* Hf3N2O3 (space group Cmcm): LDA calculated Eg 3.2 eV
* ordered MgGe0.5Si0.5N2 (space group Pc): HSE06@PBE calculated Eg 4.6 eV
* Se1 Sn3 Te2(11-20) surface (space group P-3m1), 4.5 Å film: HSE06 calculated Eg 1.5 eV
* Ag2 Cu1 Sn1 (space group Pmn2_1): LDA calculated Eg 0.0 eV
* Mo1 S4 Ta1 (space group Cm), 2D sheet, 2 layers: optB88-vdW calculated Eg 0.0 eV
* Cr1 N5 Zr4(010) surface (space group Immm), 6.8 Å film: HSE06 calculated Eg 0.0 eV
* MgZnSSe (space group P3m1), (11-20) surface, 4.1 Å film: SCAN calculated Eg 3.5 eV
* Li1 O1 Rb1 (space group Pnma): r2SCAN calculated Eg 3.1 eV
* 2H-AlP: r2SCAN calculated Eg 2.3 eV [experimental value: AlP (F-43m): band gap = 2.52 eV]
* C1 Hf3 N2 (space group Immm): PBE calculated Eg 0.0 eV
* Cd2NF (space group R-3m): PBEsol+D3(BJ) calculated Eg 0.0 eV [experimental value: Cd2NF (alloy, Fm-3m): optical gap = 2.48 eV (298 K, UV-vis diffuse reflectance)]
* As1 Ca4 Sb1 Se1 (space group P3m1): GW (G₀W₀@PBE) calculated Eg 1.8 eV
* 1T-HfSe2 (space group P-3m1), sheet, 1 layer: LAK calculated Eg 1.0 eV [experimental value: bulk HfSe2 (P-3m1): band gap = 1.1 eV]
* Ru2ZnGe (space group P4/mmm): vdW-DF-cx calculated Eg 0.0 eV
* Ca2 O6 S1 Se1 (space group Pmn2_1): revPBE calculated Eg 4.2 eV
* C3 Hf2 N1 Zr2 (space group R-3m): PBEsol calculated Eg 0.0 eV
* Pd1 Si2 Ti1(100) surface (space group Pmn2_1), 7.8 Å film: vdW-DF calculated Eg 0.0 eV
* Janus SnSSe: HSE06 calculated Eg 1.4 eV [experimental value: SnSSe (alloy, P-3m1): band gap = 1.59 eV (nanostructure, diffuse reflectance)]
* CuPt-ordered InAs0.5Sb0.5(11-20) surface (space group R3m), 6.7 Å film: r2SCAN+D3(BJ) calculated Eg 0.6 eV [experimental value: InAs0.5Sb0.5 (alloy, zinc blende, F-43m): band gap = 0.11 eV (film, 5 K, magneto-infrared transmission)]
* Ni1 Si3 Ti1 Zr1(010) surface (space group Amm2), 5.6 Å film: r2SCAN calculated Eg 0.0 eV
* orthorhombic NaBF4: HSE06@PBE calculated Eg 10.6 eV
* zinc-blende BP (space group F-43m), (110) surface, 11.3 Å film: HSE06@PBE calculated Eg 1.1 eV [experimental value: bulk BP (F-43m): band gap = 2.2 eV (powder, optical spectroscopy)]
* hcp Lu(0001) surface, 13.7 Å film: PBE calculated Eg 0.0 eV [experimental value: bulk Lu (P63/mmc): band gap = 0 eV (a metal, no gap)]
* Al1 Li2 O4 V1(100) surface (space group Pmmn), 4.0 Å film: PBEsol calculated Eg 0.5 eV
* 6R-TaSe2 (space group R3m): PBE+D3(BJ) calculated Eg 0.0 eV [experimental value: TaSe2 (2H, P63/mmc): band gap = 0 eV (a metal, no gap)]
* GeSiO4 (space group P21/c), (010) surface, 6.6 Å film: PBE0+D3(BJ) calculated Eg 5.4 eV
* Bi1 S1 Sb1 Te2 (space group Cm): HSE06 calculated Eg 0.9 eV
* face-centered cubic Ir(001) surface, 9.6 Å film: PBEsol calculated Eg 0.0 eV [experimental value: bulk Ir (Fm-3m): band gap = 0 eV (a metal, no gap)]
* zinc-blende CdTe (space group F-43m): LDA calculated Eg 0.6 eV [experimental value: band gap = 1.44 eV (298 K)]
* Ga1 In1 O4 Zn1(11-20) surface (space group R3m), 6.6 Å film: HSE06+D3(BJ) calculated Eg 3.2 eV [experimental value: bulk Ga1 In1 O4 Zn1 (R-3m): band gap = 3.27 eV (powder, optical gap)]
* Au4 Cu1(10-11) surface (space group R-3m), 7.6 Å film: r2SCAN calculated Eg 0.0 eV
* PdNi (space group Pmmn), (001) surface, 21.6 Å film: vdW-DF-cx calculated Eg 0.0 eV